Computed values

When Al1 Bi1 O6 Sr2 in P4/mmm, no. 123 is calculated with MACE-MPA-0 (machine-learned potential), the minimum optical phonon frequency ω_min at the Γ point (imaginary modes negative) is -78.59 1/cm.
When Hf1 O6 Si1 Zn2 in R3, no. 146 is calculated with PBE, the m_e* is 0.35 m_0.
When CdZn3Se3Te in Pmm2 is calculated with PET-OMAD-S+D3(BJ) (machine-learned potential) (remark: without LO-TO splitting), the highest Γ-point phonon frequency is 227 1/cm.
When PdPt3 in Pm-3m is calculated with r2SCAN (remark: doubtful), the Fermi-surface average of v_F is 2.893 10⁵ m/s.
We ran PBE on Ba1 O6 Pb1 Sn2 in Pmm2, no. 25 (-1% (100) biaxial strain) and found that its longest Ba bond length in the first coordination shell is 3.030 Å and its strain perpendicular to the (100) plane is 0.652 %.
We ran r2SCAN+rVV10 on Ga2TeSe in P63mc (+3% biaxial strain in the (0001) plane) and found that its elastic strain energy is 15.16 meV per atom and its average in-plane stress (σ_xx + σ_yy)/2 (tensile > 0) is 2.788 GPa.
We ran LDA on Ta4Ti2N3 in C2/m (remark: doubtful: it includes the strain energy of another functional's geometry) and found that its E_f is -1.38 eV atom⁻¹.
We ran HSE06@PBE on ordered AlP0.8As0.2 in I-4, no. 82 (at the lattice parameters of Al5P4Sb) and found that its theoretical VBM–CBM gap is 2.31 eV.
When L10 FePd (pressure: 7.5 GPa) is calculated with PBEsol, the magnetization M is 1.59 μ_B/atom. Measurements on Fe0.5Pd0.5 (alloy, Fm-3m) at ambient pressure find a saturation moment per atom of 1.586 μB.
We ran r2SCAN on Co1 Ni3 Pt2 Si6 in P4mm, no. 99 (+0.5% (001) biaxial strain) and found that its electronic DOS in a window of about ±0.4 eV centered on the Fermi energy is 0.251 states/eV per atom.
When cinnabar-type HgSe in P3121 (+1.5% biaxial strain in the (10-10) plane) is calculated with PBEsol, the volume is 25.8 Å^3/atom. In experiments on unstrained HgSe (F-43m), the volume is 28.07 Å³/atom (diffraction).
When Cs2ZnS2 in Ibam (+4.5% biaxial strain in the (001) plane, other dimensions held) is calculated with LDA, the mean nearest-neighbour (NN) spacing is 2.774 Å, the minimum distance from Cs to its nearest neighbors is 3.397 Å and the longest Cs bond length in the first coordination shell is 4.054 Å.